We ran SOGGA11 on CoAlSi in P4/nmm, no. 129 and found that its V/N is 13.8 Å³/atom.
We ran GGA-PBEsol on TaNbZn4Tl2 in P4/mmm, no. 123 (2 + 2 superlattice) and found that its theoretical energy band gap is 0.00 eV.
When Co2TeSeS2 in P21 (2 + 2 superlattice) is calculated with r²SCAN (remark: doubtful: the cells may be in different spin or electronic states, so their differences needn't come from the stated change), the formation energy is -0.25 eV per atom.
When AgAlSe2 in Pmn21 is calculated with r²SCAN, the formation energy is -0.63 eV per atom.
We ran r²SCAN on SnS2 in Fd-3m, no. 227 and found that its V/N is 23.7 Å³/atom.
We ran PET-MAD-S 1.6 (machine-learned potential) on hcp Ti and found that its V/N is 17.4 Å³/atom. In experiments on Ti (P63/mmc), the volume is 17.66 Å³/atom (diffraction).
When AlGaN2 in P-4m2 (2 + 2 superlattice) is calculated with GGA-PBEsol, the theoretical energy band gap is 2.71 eV.
We ran HISS on Ca2Rh2SiGeN2 in P4mm (1 + 1 superlattice) and found that its electronic density of states near the Fermi level (within about 0.4 eV) is 0.128 states/eV per atom.
We ran PET-OMat-S (machine-learned potential) on MnCo3Al4 in P4/mmm, no. 123 and found that its VRH shear modulus G is 92.92 GPa, its isotropic Young's modulus in the Voigt–Reuss–Hill (VRH) scheme is 234.0 GPa, its elastic tensor component C11 is 274.7 GPa, its elastic tensor component C12 is 110.0 GPa, its elastic tensor component C13 is 130.5 GPa and its elastic tensor component C33 is 185.5 GPa.
We ran PET-OMat-S (machine-learned potential) on FeCo2Ni2Pt in Amm2, no. 38 (1 + 1 superlattice) and found that its formation energy is -0.08 eV per atom.
We ran HSE on PbO in Pmn21, no. 31 and found that its hole conductivity effective mass (directional harmonic mean) is 1.729 m_e.
When Hf4CuZnGa2 in R-3m, no. 166 is calculated with SevenNet-0 (machine-learned potential), the compression modulus is 123 GPa.
When UCo4Sn in F-43m, no. 216 is calculated with LDA, the electronic density of states near the Fermi level (within about 0.4 eV) is 1.322 states/eV per atom.
We ran SevenNet-0 (machine-learned potential) on Ta2VMn in P4/mmm and found that its V/N is 14.9 Å³/atom.
We ran r²SCAN on LaAgCdP2 in P3m1 and found that its hole conductivity effective mass (directional harmonic mean) is 0.281 m_e.
When Ba2CrWNi2As4 in C222, no. 21 (1 + 1 superlattice) is calculated with GGA-PBEsol, the formation energy is -0.57 eV per atom.